Simulation summary

cubic BeAl2O4 [Fd-3m] was studied in DFT-r2SCAN, where its mass density equals 3.71 g cm⁻³, its energy above the convex hull of competing phases equals 54 meV per atom and its atomisation energy per atom equals 6.37 eV atom⁻¹. Experiment gives BeAl2O4 (chrysoberyl, Pnma) a density of 3.72 g/cm³ (yellow gem). monoclinic FeCoAl3 [C2/m] was studied in DFT-r2SCAN, where its heat of formation equals -0.3 eV atom⁻¹. Within DFT-r2SCAN, monoclinic KAlBi [C2/c] is found to have a mass density of 4.16 g cm⁻³, an energy above the convex hull of competing phases of 124 meV per atom, an atomisation energy per atom of 2.48 eV atom⁻¹ and a density of states at the Fermi level of 0.11 per eV per atom. Within DFT-r2SCAN, Rh4GeTe3 [Cmcm] is found to have a heat of formation of -0.4 eV atom⁻¹. Within r²SCAN+U, monoclinic MnFeF6 [C2/c] is found to have a mass density of 3.71 g cm⁻³ and an energy above the convex hull of competing phases of 15 meV per atom. Within r²SCAN+rVV10, monoclinic ZnTiSb2O6 [P21/c] is found to have a volume per atom of 17 Å3/atom. Within DFT-r2SCAN, Co3Ni [P63/mmc] is found to have a mass density of 9.22 g cm⁻³, an energy above the convex hull of competing phases of -9 meV per atom, an atomisation energy per atom of 4.73 eV atom⁻¹ and a density of states at the Fermi level of 0.50 per eV per atom. Ti3Ta3Mn6Ge5Si [Pm] was studied in r²SCAN+DMFT at 600 K with a fixed double counting, paramagnetic, where its PM-state E_gap (DMFT) equals 0.0 eV, its largest DMFT instantaneous on-site magnetic moment (z component) equals 2.19 μ_B and its max. long-lived local moment mz (DMFT, PM phase) equals 0.96 μ_B. Within DFT-r2SCAN, monoclinic Ba2La2NiAs4 [P21/c] is found to have a volume per atom of 30 Å3/atom. MgMn3Te6 [P-31c] was studied in DFT-r2SCAN, where its mass density equals 5.78 g cm⁻³, its energy above the convex hull of competing phases equals 74 meV per atom, its atomisation energy per atom equals 3.01 eV atom⁻¹ and its density of states at the Fermi level equals 0.41 per eV per atom. Within r²SCAN+rVV10, Ca4HfSi4O14·5H2O [P1] is found to have a modulus of rigidity of 47 GPa and a modulus of elasticity of 119 GPa. trigonal Li4Pt9H27 [P-3m1] was studied in DFT-r2SCAN, where its net Bader charge of hydrogen equals -0.14 e. K2HgZnH4 [I-42m] was studied in DFT-HSE06, where its calculated bandgap energy equals 3.8 eV. Within DFT-r2SCAN, the monoclinic BaSi(PO4)2(11-2) surface [C2/m] is found to have a VBM depth below vacuum of 7.5 eV. Within DFT-r2SCAN, hexagonal V3CS2 [P63/mmc] is found to have a modulus of rigidity of 97 GPa and a modulus of elasticity of 235 GPa. zinc-blende PdH was studied in r²SCAN+rVV10, where its volume per atom equals 9 Å3/atom. When PdH (Fm-3m) is measured, the volume is 8.52 Å³/atom (diffraction).